C8H9N3O3 (P21): theory against experiment

### Volume
| source | value | notes |
|---|---|---|
| r2SCAN+rVV10 | 8.98 Å³/atom | calculated |
| expt. | 9.60 Å³/atom | 173 K, diffraction |